According to PBE, Nb4N3 in Pm-3m has a shear elastic modulus of 156 GPa and an elastic modulus of 396 GPa. According to r²SCAN0, Rb2LiAlF6 (rubidium lithium aluminum fluoride) in Fm-3m has a calculated E_gap of 11.49 eV. At the HSE06 level, Ba2GeSe4 in P2_1/m shows a calculated E_gap of 2.35 eV. According to r²SCAN+U fit to orders, rutile iron difluoride (transition: Néel) has a paramagnetic Curie temperature θp by total-energy mapping of magnetic orders of -73 K, a magnon band width W_mag (fit to spin configurations) of 11 meV and a magnon speed from a fit to the energies of magnetic configurations of 3.3 km s⁻¹. Measurements on it find a Curie-Weiss temperature of -117 K (rutile, Curie-Weiss fit above about 100 K) and a highest magnon energy of 9.79 meV (by inelastic neutron scattering). According to r2SCAN, Cr2VS3 (chromium vanadium sulfide) in P6_3/mcm has a ρ_calc of 4.36 g/cc, a cohesive energy (E_coh) of 4.42 eV atom⁻¹ and a density of states at the Fermi level of 0.398 per eV per atom. According to PBE, SrLa2Pt2 intermetallic in P4/mbm has a net magnetization of 0.00 μB per atom. At the DD-r²SCANH with spin-orbit coupling level, LaCuS2 (lanthanum copper sulfide) in P2_1/c shows a calculated E_gap of 2.33 eV. At the a test of r²SCAN's magnetic order (no splitting calculated) level, Ca2BiIrO6 (calcium bismuth iridium oxide) in R-3 shows a HSE06-calculated average altermagnetic (AM) splitting of opposite-spin bands of 0.000 eV. According to r²SCANh, Lu2SeF4 in R-3m has a volume of 13.6 A^3/atom. At the optB86b-vdW level, tin hexaselenohypodiphosphate (Sn2P2Se6) in C2/m shows a ρ_calc of 4.58 g/cc and a decomposition energy (negative if stable) of 51 meV atom⁻¹. In experiments on Sn2P2Se6 (phase not stated), the density is 5.08 g/cm³ (monoclinic). At the r2SCAN level, MnIrBe2 in Fm-3m shows a maximum atomic magnetic moment μ_max of 3.35 Bohr magnetons, a magnetic polarization J of 0.00 T, an absolute spin polarisation at the Fermi level of 0.0 % and an energy gain of the FM state over the most stable alternative spin configuration of -27 meV per magnetic atom. According to HSE06, TlCuTe in Pnma has a calculated E_gap of 0.78 eV. According to r2SCAN, HfZrZn6 in Fm-3m has a volume of 16.2 A^3/atom. According to r2SCAN, CdCoO3 in Pnma has a ρ_calc of 7.32 g/cc, a decomposition energy (negative if stable) of 149 meV atom⁻¹ and a cohesive energy (E_coh) of 3.91 eV atom⁻¹. According to r2SCAN, Co3Os2Si (cobalt osmium silicide) in P6_3/mmc has a maximum atomic magnetic moment μ_max of 1.51 Bohr magnetons, a magnetic polarization J of 0.00 T, an absolute spin polarisation at the Fermi level of 0.0 % and an energy gain of the FM state over the most stable alternative spin configuration of -44 meV per magnetic atom. At the r2SCAN level, RbFe2SeS2 in Cmcm shows a calculated E_gap of 1.37 eV. At the r²SCAN+U level, TlFe(PO4)2 in C2/m shows a net magnetization of 0.00 μB per atom. According to r2SCAN, Tm2ZnIn in Fm-3m has a ρ_calc of 9.22 g/cc and a density of states at the Fermi level of 0.65 per eV per atom. According to PBE, La3V2N7 (lanthanum vanadium nitride) in I4/mmm has a net magnetization of 0.00 μB per atom. According to r²SCAN+U, γ-iron(II) orthosilicate in Fd-3m has a magnetic polarization J of 0.00 T. At the r2SCAN level, RbPt4Si4 in I4/m shows a net magnetization of 0.00 μB per atom. At the r2SCAN level, K2BaS2 in P-3m1 shows a calculated E_gap of 3.01 eV. At the r2SCAN level, SrCa(CO3)2 in P2_1/m shows a volume of 12.5 A^3/atom. Experimentally, SrCa(CO3)2 (Pmc21) has a volume of 12.24 Å³/atom (diffraction). At the r²SCAN+rVV10 level, BaAlSi (barium aluminum silicide) in P-6m2 shows a net magnetization of 0.00 μB per atom. According to r²SCAN+D3, Ti2PBr2 in R-3m has a maximum atomic magnetic moment μ_max of 0.56 Bohr magnetons, a magnetic polarization J of 0.00 T, an absolute spin polarisation at the Fermi level of 0.0 % and an energy gain of the FM state over the most stable alternative spin configuration of -11 meV per magnetic atom. At the r²SCAN+U level, Sr2VO(AsO4)2 in Cc shows a formation energy of -2.42 eV atom⁻¹. According to PBE, β-antimony dioxide has a volume of 13.5 A^3/atom. Experimentally, it has a volume of 12.66 Å³/atom (diffraction). At the PBE level, LaPtAl3 intermetallic in I4mm shows a ρ_calc of 6.69 g/cc, a decomposition energy (negative if stable) of -18 meV atom⁻¹, a cohesive energy (E_coh) of 4.86 eV atom⁻¹ and a density of states at the Fermi level of 0.53 per eV per atom. According to PBE, ScZrCoZn intermetallic in F-43m has a maximum atomic magnetic moment μ_max of 0.78 Bohr magnetons, a magnetic polarization J of 0.00 T, an absolute spin polarisation at the Fermi level of 0.0 % and an energy gain of the FM state over the most stable alternative spin configuration of -12.6 meV per magnetic atom. According to r²SCAN+rVV10, K2IrCl6 (potassium iridium chloride) in Fm-3m has a volume of 24.6 A^3/atom. At the r2SCAN level, ThAgSi (thorium silver silicide) in P-6m2 shows a ρ_calc of 9.07 g/cc, a decomposition energy (negative if stable) of 17 meV atom⁻¹, a cohesive energy (E_coh) of 4.97 eV atom⁻¹ and a density of states at the Fermi level of 0.77 per eV per atom. According to r²SCAN+rVV10, CaHgF4 (calcium mercury fluoride) in I4_1/amd has a formation energy of -2.97 eV atom⁻¹.